DFT results

Formula & Space group & System & Functional & Remark & Magnetic moment [μB/atom] & measured \\
\hline
cubic manganese titanium fluoride (MnTiF$_6$) & Fm$\bar{3}$m, cubic & - & LAK & - & 0.62 & - \\
tetragonal intermetallic MgV$_2$Rh$_3$ & P4/mmm, tetragonal & fixed MgTi$_2$Rh$_3$ cell & optB88-vdW & - & 0.43 & - \\
orthorhombic intermetallic FePtNi$_2$ & F222, orthorhombic & - & GGA-PBEsol & - & 1.09 & - \\
tetragonal manganese palladium phosphide (MnPd$_5$P) & P4/mmm, tetragonal & fixed MnNi$_5$P cell & r2SCAN meta-GGA & - & 0.62 & unstrained MnPd5P (anti-CeCoIn5-type tetragonal, P4/mmm): saturation moment per atom 0.5714 μB (powder, 2 K, isothermal magnetization) \\
rhombohedral intermetallic CoPt$_3$ & R$\bar{3}$m, rhombohedral & - & HSE06 hybrid DFT & - & 0.81 & Co0.25Pt0.75 (Pm-3m): saturation moment per atom 0.7 μB \\
orthorhombic intermetallic MgPt$_2$Ni & Cmmm, orthorhombic & - & mBEEF & - & 0.28 & - \\
tetragonal intermetallic TiCo$_2$Pt & P4/mmm, tetragonal & -2.25% equibiaxial strain in (001) & GGA-PBEsol & doubtful: the cells may be in different spin or electronic states, so their differences needn't come from the stated change & 0.00 & - \\
monoclinic barium strontium nickel sulfide (BaSr$_2$NiS$_4$) & C2/c, monoclinic & - & HSE06 hybrid DFT & not the ground state & 0.25 & - \\
tetragonal copper iron iodide (Cu$_2$FeI$_4$) & I$\bar{4}$2m, tetragonal & - & BEEF-vdW & - & 0.00 & - \\
tetragonal iron aluminum silicide (Fe$_5$Al$_4$Si) & P4/mmm, tetragonal & -3% equibiaxial strain in (110) & TM & - & 0.24 & - \\
orthorhombic iron platinum boride (FePt$_3$B$_2$) & Fmm2, orthorhombic & - & r2SCAN-L & - & 0.46 & - \\
tetragonal thallium manganese tin sulfide (Tl$_2$MnSnS$_4$) & I$\bar{4}$2m, tetragonal & - & HSE06 hybrid DFT & - & 0.00 & - \\
Ta3Ti2CN4 & P-6m2 & - & HSE06 hybrid DFT & - & 0.13 & - \\
Tl2MnSnSe4 & I-42m & on the lattice of Tl2MnSnTe4 & GGA-PBEsol & - & 0.00 & - \\
Nb3CrC4 & Pm-3m & +2% biaxial strain in the (001) plane, other dimensions held & AM05 & - & 0.26 & - \\
Pr2Fe3CuB4 & C222 & - & r2SCAN+SOC & - & 0.50 & - \\
tetragonal intermetallic CaMn$_2$Sn$_2$ & I4/mmm, tetragonal & - & SCAN+rVV10 & - & 0.00 & - \\
cubic cobalt aluminum silicide (Co$_4$Al$_3$Si) & Im$\bar{3}$m, cubic & - & r2SCAN meta-GGA & - & 0.21 & - \\
CaFe2Al3 & P4/mmm & +2.25% shear strain between [110] and [001] & r2SCAN meta-GGA & - & 0.76 & - \\
infinite-layer LaNiO$_2$ & - & - & HSEsol & - & 0.24 & - \\
monoclinic V$_3$S$_3$SeTe$_2$ & Cm, monoclinic & fixed Mo$_3$S$_3$SeTe$_2$ cell & rVV10 & - & 0.29 & - \\
D03 Fe$_3$Al & - & +3.6% equibiaxial strain in (111) & r2SCAN+SOC & - & 1.91 & unstrained Fe3Al (Fm-3m): saturation moment per atom 1.3 μB \\
PdNi2Ga & P4/mmm & on the lattice of PdNi2Al & r2SCAN+rVV10 & - & 0.23 & - \\
Fe3Ge & Pm-3m & +1.6% biaxial strain in the (001) plane & DFT-LDA & - & 1.56 & unstrained Fe3Ge (cubic L1_2 (ε1), Pm-3m): saturation moment per atom 1.65 μB (0 K) \\
Ba2IrZnO6 & Fm-3m & at 6 GPa & AM05+U & not the ground state & 0.22 & - \\
orthorhombic intermetallic Mn$_2$FeSn$_3$ & Cmmm, orthorhombic & - & HSE06 hybrid DFT & - & 1.70 & - \\
HfVSe2Te2 & P-6m2 & on the lattice of HfMoSe2Te2 & HSE06 hybrid DFT & - & 0.18 & - \\
monoclinic intermetallic NbPt$_2$Ni & C2/m, monoclinic & - & vdW-DF-cx & - & 0.00 & - \\
hexagonal hafnium manganese germanide (HfMnGe) & P$\bar{6}$2m, hexagonal & - & GGA-PBEsol & doubtful: two programs disagree under PBEsol & 0.68 & - \\
CoGa2Se4 & I-42m & +1.5% biaxial strain in the (001) plane, other dimensions held & r2SCAN meta-GGA & - & 0.00 & - \\
Y2Co2RhSn & C2/m & - & vdW-DF-cx & - & 0.08 & - \\
B2 TiCo & Pm$\bar{3}$m, cubic & shear strain of +4.5% between the [001] and [110] directions & r2SCAN+rVV10 & - & 0.44 & - \\